Computed values

At the r2SCAN meta-GGA level, Nb3MnFe2 (P4/mmm) shows a unit cell dimension a of 3.057 Å, a c-axis length of 9.260 Å, a density of 8.546 g cm⁻³ and a mean nearest-neighbor separation of 2.651 Å.

According to DFT (PBEsol), Ti₃Ag₃Au intermetallic (No. 65) (-2.4% biaxial strain parallel to (010)) has a unit cell dimension a of 4.574 Å, a lattice parameter b of 21.59 Å, a c-axis length of 4.575 Å, a density of 9.762 g cm⁻³, a mean nearest-neighbor separation of 2.726 Å and a d_min(Au–first shell) of 2.709 Å.

At the r2SCAN meta-GGA level, V₂MoO₈ (vanadium molybdenum oxide) (No. 12) (at a pressure of 6 GPa) shows a unit cell dimension a of 19.00 Å, a lattice parameter b of 3.679 Å, a c-axis length of 3.801 Å, a density of 4.073 g cm⁻³, a mean nearest-neighbor separation of 1.750 Å and a d_min(Mo–first shell) of 1.840 Å.

According to HSE06 hybrid DFT, ordered Cd₀.₅Hg₀.₅S (No. 33) (+0.75% biaxial strain parallel to (001)) has a unit cell dimension a of 7.295 Å, a lattice parameter b of 8.416 Å, a c-axis length of 6.764 Å, a density of 6.032 g cm⁻³, a mean nearest-neighbor separation of 2.559 Å and a d_min(Hg–first shell) of 2.568 Å.

At the HSE06+D3 level, IAtCl₂ (No. 2) shows a unit cell dimension a of 5.543 Å, a lattice parameter b of 6.028 Å, a c-axis length of 9.716 Å, a density of 4.338 g cm⁻³, a mean nearest-neighbor separation of 2.564 Å and a d_min(I–first shell) of 2.431 Å.

According to rVV10, C₆H₆F₈O₆ (No. 15) (at a pressure of 1 GPa) has a unit cell dimension a of 19.98 Å, a lattice parameter b of 5.071 Å, a c-axis length of 10.38 Å, a density of 2.171 g cm⁻³, a mean nearest-neighbor separation of 1.240 Å and a d_min(C–first shell) of 1.254 Å. Experimentally, C6H6F8O6 (C2/c) has a = 21.793, b = 5.254, c = 10.807 Å (single crystal, 293 K, single-crystal diffraction, on the paper's own axes).

At the HSE06 hybrid DFT level, AlGa₃PAs₂Sb (No. 1) shows a unit cell dimension a of 5.742 Å, a lattice parameter b of 5.742 Å, a c-axis length of 7.027 Å, a density of 4.729 g cm⁻³ and a mean nearest-neighbor separation of 2.443 Å.

At the r2SCAN meta-GGA level, Ba₃Sc₂Bi₄ intermetallic (No. 12) (+1.5% biaxial strain parallel to (100)) shows a unit cell dimension a of 15.73 Å, a lattice parameter b of 5.027 Å, a c-axis length of 10.97 Å, a density of 6.104 g cm⁻³, a mean nearest-neighbor separation of 3.082 Å and a d_min(Sc–first shell) of 2.815 Å.

At the r2SCAN meta-GGA level, 1T-PdSe2 (P-3m1) shows a unit cell dimension a of 3.759 Å, a c-axis length of 5.029 Å, a density of 7.135 g cm⁻³, a mean nearest-neighbor separation of 2.528 Å, a d_min(Se–first shell) of 2.528 Å and a d_max from Se to its first coordination shell of 2.528 Å. When PdSe2 (distorted pyrite-type orthorhombic, Pbca) is measured, the density is 6.77 g/cm³.

At the r2SCAN meta-GGA level, Ni₃AlZn₂Ga intermetallic (No. 12) (-2.4% biaxial strain parallel to (010)) shows a unit cell dimension a of 5.515 Å, a lattice parameter b of 8.132 Å, a c-axis length of 4.795 Å, a density of 7.596 g cm⁻³, a mean nearest-neighbor separation of 2.399 Å and a d_min(Zn–first shell) of 2.397 Å.

At the r2SCAN meta-GGA level, Sn₆Si₃C (No. 119) shows a unit cell dimension a of 4.126 Å, a c-axis length of 30.69 Å, a density of 5.138 g cm⁻³, a mean nearest-neighbor separation of 2.497 Å, a d_min(Si–first shell) of 2.427 Å and a d_max from Si to its first coordination shell of 2.582 Å.

At the r2SCAN meta-GGA level, PbSi5 (Fmm2) (-3% uniaxial strain along [100]) shows a unit cell dimension a of 3.859 Å, a lattice parameter b of 9.704 Å, a c-axis length of 30.53 Å, a density of 4.039 g cm⁻³, a mean nearest-neighbor separation of 2.391 Å and a d_min(Si–first shell) of 2.331 Å.

According to r2SCAN meta-GGA, Sc₄IrAg₂Zn intermetallic (No. 166) (at a pressure of 8 GPa) has a unit cell dimension a of 4.621 Å, a c-axis length of 22.65 Å, a density of 7.770 g cm⁻³, a mean nearest-neighbor separation of 2.779 Å, a d_min(Sc–first shell) of 2.736 Å and a d_max from Sc to its first coordination shell of 3.258 Å.

At the HSE06+D3 level, C₂N₄O₄S₃ (No. 15) shows a unit cell dimension a of 14.39 Å, a lattice parameter b of 8.450 Å, a c-axis length of 8.608 Å, a density of 1.951 g cm⁻³, a mean nearest-neighbor separation of 1.370 Å and a conventional unit cell angle β of 128.6 deg. When it is measured, b = 8.436 Å (single crystal, 293 K, single-crystal X-ray diffraction, on the paper's own axes).

According to r2SCAN meta-GGA, Al₂Se₃ (aluminum selenide) (No. 33) has a unit cell dimension a of 6.564 Å, a lattice parameter b of 11.02 Å, a c-axis length of 12.19 Å, a density of 4.385 g cm⁻³, a mean nearest-neighbor separation of 2.411 Å and a d_min(Se–first shell) of 2.357 Å. In experiments on Al2Se3 (defect wurtzite, P63mc), the density is 3.91 g/cm³.

At the r2SCAN meta-GGA level, Ti₄VGe₃ (titanium vanadium germanide) (No. 140) (+2.4% uniaxial strain parallel to [110]) shows a unit cell dimension a of 10.01 Å, a c-axis length of 4.983 Å, a density of 6.124 g cm⁻³, a mean nearest-neighbor separation of 2.584 Å, a d_min(Ge–first shell) of 2.492 Å and a d_max from Ge to its first coordination shell of 2.885 Å.